DFT results

Formula  Symmetry  System  Theory  Remark  Result  experimental value
In3Al2P3As2  Imm2  -  HSE06 hybrid DFT  -  computed smallest direct gap 1.592 eV  -
LiSeAsS  Pm  -  r2SCANh+SOC  -  volume 21 Å³/atom  -
Cd6S4TeSe  Cm  -  r2SCAN meta-GGA  -  static dielectric constant 10  -
RbAgO2  Pmmm  -  HSE06 hybrid DFT  -  volume 18 Å³/atom  -
HfHgCu$_{4}$  No. 216  -  MACE-MPA-0 (machine-learned potential)  -  bulk modulus 131 GPa  -
V$_{2}$CGe  No. 194  at 6 GPa  r2SCAN meta-GGA  -  resistivity at 300 K 25 μΩ cm  V2CGe (P63/mmc) at ambient pressure: resistivity = 21 μΩ cm (295 K)
Ta2Ru3Al  P4/mmm  -  rev-vdW-DF2  -  density of states within about 0.2 eV of the Fermi level 0.824 states/eV per atom  -
ordered Sn$_{0.5}$Ge$_{0.5}$TiO$_{3}$  No. 6  -  HLE17  doubtful  electron effective mass 2.52 m_e  -
ordered Hf$_{0.5}$Zr$_{1.5}$Zn  No. 99  on the lattice of HfZr3Cu2  r2SCAN meta-GGA  -  mean distance to the nearest neighbour 2.857 Å; mean distance from the Zn site to its 12 nearest neighbours 2.974 Å  -
W$_{2}$CrSi$_{2}$C$_{5}$  No. 156  on the lattice of W2HfSi2C5  HSE06 hybrid DFT  -  density of states within about 0.2 eV of the Fermi level 0.223 states/eV per atom; spin polarisation near the Fermi level 29.29 %; largest spin moment on one atom 2.465 μB  -
CuAgSn  No. 166  -  GAM  -  volume 22 Å³/atom  -
ordered WSi$_{0.5}$Ge$_{0.5}$  No. 65  -  DFT-LDA  -  formation energy 0.3 eV/atom  -